First-principles data

SmAcBe2O5 (C2) | r2SCAN | volume: 11.5 Å³/atom
tetragonal AgMgBeAlTe4 (I-4, No. 82) | HSE06 | volume: 29.1 Å³/atom
triclinic (CO2)(BF3)2 (P-1, No. 2) | r2SCAN+rVV10 | volume: 12.9 Å³/atom
orthorhombic MgGaON (Pca2_1, No. 29) | r2SCAN | volume: 11.7 Å³/atom
orthorhombic Ga3GeSbAs2 (Imm2, No. 44) | r2SCAN+rVV10 | volume: 24.2 Å³/atom
cubic scandium polonide (Fm-3m, No. 225) | r2SCAN | volume: 28.0 Å³/atom; vs lab value: ScPo (P63/mmc): volume 26.50 Å³/atom (diffraction)
K5CuO2(O2) (Cc) | r2SCAN+U | volume: 21.4 Å³/atom
monoclinic Pb4Hf3TiO12 (Pc, No. 7) | r2SCAN | volume: 13.9 Å³/atom
Tl2SnTeS2 (Pnma) | r2SCAN+rVV10 | volume: 30.3 Å³/atom
tetragonal B4As3P (I-42m, No. 121) | r2SCAN | volume: 13.2 Å³/atom
InS (R3m) | r2SCAN+rVV10 | volume: 26.3 Å³/atom; vs lab value: InS (Pnnm): volume 23.29 Å³/atom (diffraction)
triclinic CoRh5V6O24 (P1, No. 1) | r2SCAN+U | volume: 10.3 Å³/atom
Pd7Ga2O10 (C2/m) | r2SCAN | volume: 12.4 Å³/atom
Fe2O3 (C2/m) | HSE06 | volume: 11.0 Å³/atom; vs lab value: Fe2O3 (R-3c): volume 10.06 Å³/atom (diffraction)
tetragonal Ca2CuZnAl2Sb2O12 (P4_2/n, No. 86) | r2SCAN | volume: 10.3 Å³/atom
hexagonal VWReSe3S3 (P6_3, No. 173) | r2SCAN+rVV10 | volume: 19.1 Å³/atom
SiC (R-3m) | r2SCAN | volume: 18.3 Å³/atom; vs lab value: SiC (R3m): volume 10.36 Å³/atom (diffraction)
orthorhombic TaNbO4 (Cmmm, No. 65) | r2SCAN | volume: 11.8 Å³/atom
rhombohedral ZnBe15O16 (R3m, No. 160) | r2SCAN | volume: 7.1 Å³/atom
LuTiO3 (Pnma) | r2SCAN+U | volume: 11.3 Å³/atom
orthorhombic Ba3Bi4 (Fdd2, No. 43) | r2SCAN+rVV10 | volume: 41.5 Å³/atom
trigonal Mg3Ta3Nb3O11 (P3m1, No. 156) | r2SCAN | volume: 11.8 Å³/atom
rhombohedral ScInSe2 (R-3m, No. 166) | r2SCAN+rVV10 | volume: 25.0 Å³/atom
orthorhombic TiBeSi (Imma, No. 74) | r2SCAN | volume: 12.0 Å³/atom
tetragonal RuAl3 (P4_2/mnm, No. 136) | r2SCAN | volume: 17.3 Å³/atom
trigonal Na3Li3As2 (P-3m1, No. 164) | r2SCAN | volume: 20.1 Å³/atom
rhombohedral Sc2N (R-3m, No. 166) | r2SCAN | volume: 16.0 Å³/atom
orthorhombic NaRuO3 (Pnma, No. 62) | r2SCAN | volume: 10.6 Å³/atom
cubic Zn3As2Se6 (I-43m, No. 217) | r2SCAN | volume: 27.2 Å³/atom
rhombohedral lanthanum chromite (R-3c, No. 167) | r2SCAN+U | volume: 11.8 Å³/atom; vs lab value: volume 11.79 Å³/atom (diffraction)
tetragonal HfTaTe (P4/nmm, No. 129) | r2SCAN+rVV10 | volume: 22.9 Å³/atom
rhombohedral Ta3C2P (R3m, No. 160) | r2SCAN | volume: 12.6 Å³/atom